Simulation summary

[PBEsol] Li2MgSiS4 (I-4), +2% biaxial strain in the (001) plane: cell volume per atom = 20.2 Å³/atom
[OFR2] ZrTiPt2Si2 (R3m): cell volume per atom = 17.7 Å³/atom
[PBEsol] BaCuZn2 (Cmcm), +2% biaxial strain in the (100) plane: cell volume per atom = 22.3 Å³/atom
[HSE06] Mg2CdZn2Se5 (I-4m2), +1.2% uniaxial strain along [100]: cell volume per atom = 25.6 Å³/atom
[vdW-DF-cx] BiScOS2 (P4/nmm): cell volume per atom = 19.1 Å³/atom
[HSE12] MnNi6Cu (P4/mmm): cell volume per atom = 11.7 Å³/atom
[GFN1-xTB (tight binding)] Ge4SiC (P3m1), -2% biaxial strain in the (0001) plane: cell volume per atom = 19.1 Å³/atom
[PBEsol] Ta2SnSe4 (Imm2), +3.6% biaxial strain in the (100) plane: cell volume per atom = 24.2 Å³/atom
[PET-MAD-S 1.6 (machine-learned potential)] CaIrO3-type Al2O3 (Cmcm), at 1.5 GPa: cell volume per atom = 8.1 Å³/atom; vs expt.: Al2O3 (R-3c) at ambient pressure: volume = 8.47 Å³/atom (diffraction)
[r2SCAN] Fe6InSb (P4/mmm), +1.2% biaxial strain in the (001) plane: cell volume per atom = 14.2 Å³/atom
[PET-OMAD-S (machine-learned potential)] NbIr (P4/mmm): cell volume per atom = 15.6 Å³/atom; vs expt.: volume = 15.68 Å³/atom (diffraction)
[r²SCAN+D3(BJ)] HfZrSTeSe2 (Pm), -0.75% biaxial strain in the (100) plane: cell volume per atom = 26.0 Å³/atom
[PBEsol] Hf4MnCu (P4/mmm), +0.5% uniaxial strain along [100]: cell volume per atom = 17.7 Å³/atom
[r²SCAN+D3(BJ)] TaSn2SSe5 (P3m1), -0.75% biaxial strain in the (0001) plane: cell volume per atom = 24.0 Å³/atom
[HSE06+D3] ZrCl2 (Fmm2): cell volume per atom = 21.8 Å³/atom; vs expt.: ZrCl2 (R3m): volume = 21.33 Å³/atom (diffraction)
[PET-OMat-S (machine-learned potential)] MnRhCoGe (F-43m), +2% uniaxial strain along [111]: cell volume per atom = 13.1 Å³/atom